| formula | symmetry | system | functional | V/N [Å³ per atom] | experiment |
|---|---|---|---|---|---|
| W₂FeSn | #139 | - | r2SCAN | 17.9 | - |
| CeMoO₃ | #62 | - | r2SCAN+U | 13.3 | - |
| nickel monoxide (NiO) | #63 | - | r2SCAN+U | 10.6 | NiO (Fm-3m): volume 9.08 Å³/atom (diffraction) |
| LaMn₂PN | #63 | - | r2SCAN | 15.6 | - |
| NaAl(SeO4)2 | C2/m | - | r2SCAN | 12.6 | - |
| Sr₂NiGa₅Si | #28 | - | r2SCAN | 20.9 | - |
| Ba10Ni5O17 | Immm | - | r2SCAN | 16.0 | - |
| Fe₃Pd₄Al₈ | #221 | - | r2SCAN | 14.0 | - |
| Cu2Sb | P4/nmm | - | r2SCAN+rVV10 | 15.9 | volume 16.28 Å³/atom (diffraction) |
| InRhTiO₅ | #33 | - | r2SCAN+U | 10.7 | - |
| Cr₂UO₆ | #162 | - | r2SCAN | 11.1 | volume 11.07 Å³/atom (diffraction) |
| Li₂FeF₄ | #14 | - | r2SCAN+U | 9.8 | - |
| LuCuO₃ | #2 | - | r2SCAN+U | 11.8 | - |
| Ti₂GaSi | #38 | - | r2SCAN | 15.6 | - |
| GaTiO₃ | #162 | NSP calculation | r2SCAN+U | 13.4 | - |
| VRu₃Si₂ | #63 | - | r2SCAN | 12.7 | - |
| As₂O₃F₄ | #15 | - | r2SCAN | 12.1 | - |
| HgBeO₂ | #1 | - | r2SCAN+rVV10 | 11.9 | - |
| Ca₉La₃Ni₃Ti₅TaN₁₈ | #42 | - | r2SCAN | 14.8 | - |
| MgAuInS2 | P21/m | - | r2SCAN+rVV10 | 19.9 | - |
| Cr₂SnSe₅ | #12 | - | r2SCAN+rVV10 | 22.0 | - |
| Tl₅PbSi₃ | #11 | - | r2SCAN | 27.0 | - |
| ZrAs2O5 | Pbcn | - | r2SCAN+rVV10 | 14.2 | - |
| GaCrMoTe₄ | #2 | - | r2SCAN+rVV10 | 28.0 | - |
| molybdenum(V) sulfide (Mo₂S₅) | #156 | - | r2SCAN+rVV10 | 18.8 | - |
| Pt₃AgO | #147 | - | r2SCAN | 15.0 | - |
| antimony(III) fluoride (SbF₃) | #40 | - | r2SCAN+rVV10 | 15.5 | volume 16.76 Å³/atom (diffraction) |
| Pd₂S₃ | #59 | - | rev-vdW-DF2 | 21.3 | - |
| TiW₂Ni | #129 | - | r2SCAN | 14.6 | - |
| Rb3Bi2CuS5 | P2/c | - | r2SCANh | 29.1 | - |
| BePtSe₃ | #12 | - | r2SCAN+rVV10 | 19.3 | - |
| yttrium niobate (YNbO₄) | #13 | - | SCAN | 12.2 | YNbO4 (C2/c): volume 12.22 Å³/atom (diffraction) |